First-principles data

[r²SCAN] InGaAl2N4 (Cm): lowest ω_opt(Γ) (< 0 if imaginary) = 118.8 cm-1, orientationally averaged electronic relative permittivity εr,∞ = 5.222, isotropically averaged refractive index n(λ → ∞) = 2.285
[r²SCAN] Al5P3Bi2 (R3m), on the lattice of Al5P3Sb2: DOS within ~0.2 eV of EF = 0.078 states/eV per atom
[HSE06] Zn (Fm-3m): average volume per atom = 15.2 A^3/atom [lab value: Zn (P63/mmc): volume = 15.21 Å³/atom (diffraction)]
[HSE06] V8Pt (I4/mmm): DOS within ~0.2 eV of EF = 0.718 states/eV per atom
[r²SCAN] In3Ga2As4Sb (R3m), at 3 GPa: change in cell volume = -4.625 %
[DD-RSH-CAM] Ba2LaTaO6 (R-3): calculated electronic band gap = 6.30 eV
[PET-MAD-S 1.6+D3(BJ) (machine-learned potential)] Be2Mg2Se3S (Cm): lowest ω_opt(Γ) (< 0 if imaginary) = 65.55 cm-1
[PET-OMat-S (machine-learned potential)] HfTiPd4Al2 (P-6m2): average volume per atom = 16.6 A^3/atom
[r²SCAN] Sc4GaN5 (Immm): electron effective mass m* = 0.32 m₀
[PET-OMat-S (machine-learned potential)] BeZnSn2P2As2 (P1): average volume per atom = 23.0 A^3/atom
[HISS] Z-phase NbCrN, +2% uniaxial strain along [001]: average volume per atom = 10.9 A^3/atom [lab value: unstrained NbCrN (P4/nmm): volume = 11.36 Å³/atom (diffraction)]
[GGA-PBEsol] GeS2 (P41212): orientationally averaged electronic relative permittivity εr,∞ = 6.702, isotropically averaged refractive index n(λ → ∞) = 2.589, optical birefringence (extraordinary minus ordinary) = -0.069 [lab value: GeS2 (amorphous): refractive index = 2.1635 (at 532 nm)]
[BEEF-vdW] VTaCSe2 (P3m1): average volume per atom = 17.1 A^3/atom
[r²SCAN] CsBa2O6I (R3): highest zone-center phonon frequency of the computed cell = 688.6 cm-1
[r²SCAN] K3Ag3As2 (R-3m): average volume per atom = 27.6 A^3/atom [lab value: volume = 27.64 Å³/atom (diffraction)]
[GGA-PBEsol] TiAl2 (P6/mmm) (remark: without LO-TO splitting): highest phonon wavenumber at q = 0 (without LO–TO splitting) = 411 cm-1